Simulation summary

We ran AM05 on ScGaB2N4 (Amm2) (+0.5% uniaxial strain along [010]) and found that its calculated band gap is 1.92 eV.
When tetragonal WSi2 (I4/mmm) (-1% biaxial strain in the (001) plane) is calculated with revTPSS, the calculated band gap is 0.00 eV. When WSi2 (hexagonal, P6222) is measured, the band gap is 0.4 eV (film, thermal gap from intrinsic region above 800 K, metastable phase, sheet resistivity vs temperature).
When chalcopyrite AlAgSe2 (I-42d) (biaxially strained by -4.5% in the (100) plane, cell otherwise fixed) is calculated with PBE0@PBE, the calculated band gap is 3.09 eV. When unstrained AlAgSe2 (I-42d) is measured, the band gap is 2.5 eV.
When monoclinic AlRbPBr (Cc) (biaxially strained by +1.5% in the (100) plane, cell otherwise fixed) is calculated with r2SCAN meta-GGA, the calculated band gap is 2.47 eV.
We ran LAK on SrSn3O4 (Cm) (on the lattice of CdSn3O4) and found that its calculated band gap is 0.94 eV.
We ran DFT (PBE) on tetragonal Na2KSbBr6 (P4/m) and found that its calculated band gap is 0.78 eV.
We ran rev-vdW-DF2 on WRuO4 (Cmmm) (+1% biaxial strain in the (010) plane) and found that its calculated band gap is 0.00 eV.
When orthorhombic Ba2Ge (Pnma) (uniaxial strain ∥ [100]: +2%, transverse dimensions constant) is calculated with DFT (PBEsol), the calculated band gap is 0.00 eV.
When tetragonal Pb3S2Se (I4/mmm) (uniaxial strain ∥ [001]: +1.5%, transverse dimensions constant) is calculated with r2SCAN meta-GGA, the calculated band gap is 0.67 eV.
When SnGe3I8 (P-6m2) is calculated with HSE06@PBE, the calculated band gap is 1.71 eV.
We ran DFT (PBEsol) on tetragonal AlTlSb2 (P-4m2) (applied [100]–[001] shear of +3%) and found that its calculated band gap is 0.00 eV.
We ran DFT-LDA on Mo3ReS4Se4 (Pm) (+2.4% biaxial strain in the (001) plane) and found that its calculated band gap is 0.00 eV.
We ran DFT-LDA on hexagonal Si2GeC (P6_3mc) (+4.5% (0001) biaxial strain) and found that its calculated band gap is 0.00 eV.
When B1 BaSe is calculated with GW (G0W0 from LDA), the calculated band gap is 2.83 eV. Experiment gives it a band gap of 3.58 eV.
We ran DFT-LDA on orthorhombic WTaAs2 (Pmm2) and found that its calculated band gap is 0.00 eV.
When tetragonal ordered Ba0.5Sr0.5HfO3 (P4/mmm) (uniaxial strain ε = +2% along [110]) is calculated with DFT (PBE) (remark: doubtful: the cells may differ in a second way, such as a distortion that only some of them made, so their differences needn't come from the stated change), the calculated band gap is 3.67 eV.
We ran GW (G0W0 from PBE) on trigonal ordered Mg0.25Zn0.75O (P3m1) (uniaxial strain ∥ [0001]: -3%, transverse dimensions constant) and found that its calculated band gap is 2.69 eV. In the lab, Mg0.25Zn0.75O (alloy, wurtzite, P63mc) shows a band gap of 3.8 eV (film, 300 K, optical absorption).
We ran r2SCAN meta-GGA on HfWAlC (P-6m2) (at 8 GPa) and found that its calculated band gap is 0.00 eV.
We ran DFT (PBEsol) on orthorhombic Zn2NiLa (Cmmm) (uniaxial strain ε = +2.4% along [010]) and found that its calculated band gap is 0.00 eV.
When a 2D sheet of ordered W0.5Mo0.5O3 (under an in-plane biaxial strain of +0.75%) is calculated with HSE03, the calculated band gap is 2.24 eV.
When A15 Nb3Al (Pm-3n) (-3% biaxial strain in the (001) plane) is calculated with RPBE, the calculated band gap is 0.00 eV. In experiments on unstrained Nb3Al (Pm-3n), the band gap is 0 eV (a metal, no gap).
When hexagonal SnFe3 (P6_3/mmc) (non-spin-polarized) is calculated with RPBE, the calculated band gap is 0.00 eV.
When Ga5AlN4P2 (Cm) (+2% biaxial strain in the (001) plane, other dimensions held) is calculated with PBEsol+D3(BJ), the calculated band gap is 0.00 eV.
When orthorhombic SnWO4 (biaxially strained by +2.4% in the (010) plane, cell otherwise fixed) is calculated with r2SCAN meta-GGA, the calculated band gap is 1.77 eV. In experiments on unstrained SnWO4 (α (orthorhombic), Pnna), the band gap is 1.7 eV (indirect, approximate).